Simulation summary

Task: estimate the r2SCAN result for Cd2Ge2AsP3 in C2, no. 5.
Answer: modulus of elasticity in shear 37 GPa and Young's modulus 94 GPa

Task: estimate the HSE06 result for NaSCN in Pnma, no. 62.
Answer: computed lowest direct bandgap 5.46 eV

Q: What does r2SCAN give for RhCr3N in Pm-3m, no. 221?
A: The largest atom-resolved magnetic moment is 2.32 Bohr magnetons, the saturation magnetization is 0.00 T, the absolute DOS spin polarization at EF is 0.00 % and the ferromagnetic stabilization energy relative to the lowest competing magnetic order is -325 meV per magnetic atom.

Q: What does r2SCAN give for TiZr3O in Pm-3m, no. 221?
A: The V/N is 18 Å³ per atom.

Task: estimate the r2SCAN result for KTlSe3 in P21/c.
Answer: modulus of elasticity in shear 6 GPa and Young's modulus 15 GPa

Q: What does r2SCAN give for the (10-10) surface of CoRu7 in P-6m2?
A: The specific surface energy is 3.0 J m⁻².

Task: estimate the HSE06 result for SrOHF in Pmn21, no. 31.
Answer: computed lowest direct bandgap 6.45 eV

Q: What does r2SCAN give for the (010) surface plane of AlNbHf2 in Cmcm, no. 63?
A: The specific surface energy is 2.1 J m⁻².

Task: estimate the r2SCAN+rVV10 result for Mg2Cd2TeSe3 in C2.
Answer: ΔEf -1.0 eV atom⁻¹

Task: estimate the r2SCAN+U result for V3Ni3Li4Sb2O16 in Cm, no. 8.
Answer: ΔEf -2.0 eV atom⁻¹

Task: estimate the r2SCAN+U result for FeMg3O4 in Pm-3m, no. 221.
Answer: modulus of elasticity in shear 84 GPa and Young's modulus 217 GPa

Q: What does r2SCAN give for LiIO3 in Pna21, no. 33?
A: The ΔEf is -1.0 eV atom⁻¹.
As measured, LiIO3 (P63) has a formation enthalpy of -122.35 kcal/mol (298 K).

Q: What does r2SCAN give for Cu2AgPS4 in Pmn21, no. 31?
A: The modulus of elasticity in shear is 28 GPa and the Young's modulus is 75 GPa.

Q: What does r2SCAN+rVV10 give for OsSbS in P21/c, no. 14?
A: The modulus of elasticity in shear is 110 GPa and the Young's modulus is 271 GPa.

Q: What does r2SCAN+U give for FeLiGeO4 in R3, no. 146?
A: The ΔEf is -1.9 eV atom⁻¹.

Task: estimate the r2SCAN result for SnGaCu4 in Cmcm, no. 63.
Answer: net magnetization 0.0 μ_B/atom

Q: What does r2SCAN give for full-Heusler FeNi2Si?
A: The largest atom-resolved magnetic moment is 2.98 Bohr magnetons, the saturation magnetization is 0.00 T, the absolute DOS spin polarization at EF is 0.00 % and the ferromagnetic stabilization energy relative to the lowest competing magnetic order is -9 meV per magnetic atom.

Q: What does r2SCAN give for the (110) surface of BeCdGe2P4 in I-4?
A: The specific surface energy is 0.8 J m⁻².

Q: What does r2SCAN give for Li2Mo3S4 in P-1?
A: The net magnetization is 0.0 μ_B/atom.

Task: estimate the r2SCAN result for MgBa2F6 in I4/mmm, no. 139.
Answer: V/N 15 Å³ per atom

Task: estimate the HSE06 result for aktashite (Hg3Cu6As4S12).
Answer: computed bandgap energy 1.3 eV

Q: What does G0W0@r2SCAN (with r2SCAN's spin-orbit coupling added) give for MgHgSi2As4 in I-4?
A: The computed spin-orbit-corrected G0W0 minimum direct gap is 1.60 eV and the computed offset of the smallest direct gap above the band gap in G0W0 with SOC is 0.00 eV.

Task: estimate the r2SCANh result for perovskite VYO3 in Pnma, no. 62.
Answer: electronic band gap (r2SCANh hybrid meta-GGA) 1.64 eV and difference between the direct and fundamental band gaps (r2SCANh) 0.02 eV
Measurements on it find a band gap of 1.6 eV (orthorhombic distorted perovskite, single crystal, spectroscopic ellipsometry).

Task: estimate the r2SCAN result for Bi2Mg2Ca in P-3m1, no. 164.
Answer: V/N 30 Å³ per atom
Experimentally, it has a volume of 29.76 Å³/atom (diffraction).

Task: estimate the r2SCAN+rVV10 result for BiGa8As7 in F-43m, no. 216.
Answer: modulus of elasticity in shear 43 GPa and Young's modulus 108 GPa

Task: estimate the r2SCAN result for CuCdAlTe3 in I-42d.
Answer: V/N 30 Å³ per atom

Task: estimate the HSE06 result for YTlTe4 in P4/nbm, no. 125.
Answer: computed lowest direct bandgap 1.61 eV

Q: What does r2SCAN give for the (0001) surface plane of Al2Cs2Sb2O7 in P-3m1, no. 164?
A: The IP is 4.0 eV.

Task: estimate the r2SCAN result for BiPd4Li3 in Pmma, no. 51.
Answer: compression modulus 89 GPa

Q: What does r2SCAN give for the (001) surface plane of HgAg2SiSeS3 in Cm, no. 8 (remark: may be polar)?
A: The specific surface energy is 0.9 J m⁻².

Task: estimate the HSE06 result for In3AsP2 in Cc, no. 9.
Answer: computed bandgap energy 1.1 eV

Q: What does r2SCAN give for the (122) surface plane of GaCo4Fe7 in P-1, no. 2?
A: The specific surface energy is 2.4 J m⁻².